{"compound": "ZnHgS₂", "space_group": "I4̄2d", "method": "PET-OMAD-S (machine-learned potential)", "Hill shear modulus [GPa]": 23.85, "E_VRH [GPa]": 63.98, "elastic constant C11 [GPa]": 86.18, "elastic constant C12 [GPa]": 58.62, "elastic constant C13 [GPa]": 57.73, "elastic constant C33 [GPa]": 84.09}
{"compound": "RhRuTiGe", "space_group": "F4̄3m", "method": "vdW-DF2", "remark": "without LO-TO splitting", "ω_max(Γ) [cm^-1]": 191}
{"compound": "Ga₂InAg₃Pd₃Pt₃", "space_group": "Cmm2", "method": "r2SCAN meta-GGA", "near-Fermi-level density of states (DOS, window half-width ≈ 0.4 eV) [states/eV per atom]": 0.275, "Hill shear modulus [GPa]": 45.82, "E_VRH [GPa]": 125.0, "maximum zone-centre vibrational frequency of the computational cell [cm^-1]": 211.9, "formation energy referenced to the P4mm phases of PtPdAgGa and PtPdAgIn [meV atom⁻¹]": 21.23, "VRH Poisson's ratio": 0.364}
{"compound": "PdPtLa₂P₂", "space_group": "P6̄m2", "system": "biaxially strained by -2% in the (0001) plane", "method": "SOGGA", "near-Fermi-level density of states (DOS, window half-width ≈ 0.2 eV) [states/eV per atom]": 0.479, "⟨σ∥⟩ (tension positive) [GPa]": -5.172}
{"compound": "PtRhMo₄Nb₂", "space_group": "Pmmm", "method": "r2SCAN meta-GGA", "computed energy band gap [eV]": 0.00}
{"compound": "Cu₂MoTiGe₄", "space_group": "P4mm", "method": "DFT (PBEsol)", "compression modulus [GPa]": 150}
{"compound": "Al₄Sb₃As", "space_group": "P2₁", "method": "r2SCAN meta-GGA", "computed energy band gap [eV]": 0.26}
{"compound": "L12 SnNi₃", "space_group": "Pm3̄m", "system": "uniaxial ε_[001] = +1.6%, ε⊥ = 0", "method": "WC", "near-Fermi-level density of states (DOS, window half-width ≈ 0.2 eV) [states/eV per atom]": 0.707, "Fermi-surface average of vF [10⁵ m/s]": 1.444}
{"compound": "AgCu", "space_group": "P4/mmm", "method": "PET-OMAD-S (machine-learned potential)", "elastic constant C44 [GPa]": 68.70, "VRH Poisson's ratio": 0.357, "polycrystalline longitudinal elastic wave velocity vl [km/s]": 4.283, "polycrystalline transverse sound velocity [km/s]": 2.019, "elastic Debye temperature θD [K]": 280.5}
{"compound": "Zn₂Ag₄Y", "space_group": "I4/mmm", "method": "r2SCAN meta-GGA", "D_calc [g cm⁻³]": 8.546, "average nearest-neighbor distance ⟨dNN⟩ [Å]": 2.737, "a-axis length [Å]": 6.950, "unit-cell parameter c [Å]": 5.239, "average distance from Ag to its 11 nearest neighbors [Å]": 2.903}
{"compound": "MoRu2Si", "space_group": "P4/mmm", "method": "DFT-LDA", "near-Fermi-level density of states (DOS, window half-width ≈ 0.4 eV) [states/eV per atom]": 0.626}
{"compound": "HfSnPt2Se8", "space_group": "P2/m", "method": "MACE-MPA-0+D3(BJ) (machine-learned potential)", "Hill shear modulus [GPa]": 19.93, "E_VRH [GPa]": 52.38, "VRH Poisson's ratio": 0.314}
{"compound": "YAcRb₂Se₄", "space_group": "P2/m", "method": "SevenNet-l3i5 (machine-learned potential)", "compression modulus [GPa]": 29}
{"compound": "BeO", "space_group": "F-43m", "method": "DFT (PBEsol)", "static dielectric constant": 7.0, "observed": "BeO (P63mc): static permittivity 6.6"}
{"compound": "Sc4Zn3Ga", "space_group": "R-3m", "method": "DFT (PBEsol)", "compression modulus [GPa]": 85}
{"compound": "InRu₂Ta", "space_group": "Fm3̄m", "method": "PBEsol+SOC", "near-Fermi-level density of states (DOS, window half-width ≈ 0.2 eV) [states/eV per atom]": 0.171}
{"compound": "TiSi₂C₃", "space_group": "P3m1", "system": "at 20 GPa", "method": "r2SCAN meta-GGA", "a-axis length [Å]": 3.058, "unit-cell parameter c [Å]": 7.658, "D_calc [g cm⁻³]": 3.751, "average nearest-neighbor distance ⟨dNN⟩ [Å]": 1.860, "minimum first-shell distance around C [Å]": 1.830, "longest C–neighbour distance in the first coordination sphere [Å]": 2.019}
{"compound": "Rb2PdAsP", "space_group": "P21/m", "system": "+2.4% biaxial strain in the (001) plane", "method": "r2SCAN meta-GGA", "lowest optical phonon frequency at Γ (imaginary shown as negative) [cm^-1]": 35.84, "direction-averaged optical dielectric constant": 6.460, "zero-frequency electronic refractive index (directional average)": 2.542}
{"compound": "CrB-type TaB", "system": "+0.75% [001] uniaxial strain", "method": "r2SCAN meta-GGA", "a-axis length [Å]": 3.270, "length of lattice vector b [Å]": 8.676, "unit-cell parameter c [Å]": 3.179, "D_calc [g cm⁻³]": 14.12, "average nearest-neighbor distance ⟨dNN⟩ [Å]": 2.150, "minimum first-shell distance around Ta [Å]": 2.397, "observed": "TaB (Cmcm): a = 3.276, b = 8.669, c = 3.157 Å (diffraction, on the paper's own axes); unstrained TaB (Cmcm): density 14.3 g/cm³ (given as specific gravity)"}
{"compound": "HgLaO₆I", "space_group": "P312", "method": "DFT (PBEsol)", "volume per atom [A^3/atom]": 14.8}
{"compound": "Y2SnTe4", "space_group": "C2/m", "method": "DFT (PBEsol)", "remark": "doubtful", "static dielectric constant": 31.4}
{"compound": "AlYSe₃", "space_group": "P3m1", "method": "rev-vdW-DF2", "formation enthalpy [eV per atom]": -1.39}
{"compound": "CaAuAs", "space_group": "P-6m2", "method": "PET-MAD-S 1.6 (machine-learned potential)", "Hill shear modulus [GPa]": 25.90, "E_VRH [GPa]": 67.68, "elastic constant C11 [GPa]": 125.4, "elastic constant C12 [GPa]": 65.67, "elastic constant C13 [GPa]": 24.72, "elastic constant C33 [GPa]": 76.91}
{"compound": "ErBaB₂O₆", "space_group": "R3̄", "method": "r2SCAN meta-GGA", "magnetization M [μ_B/atom]": 0.40}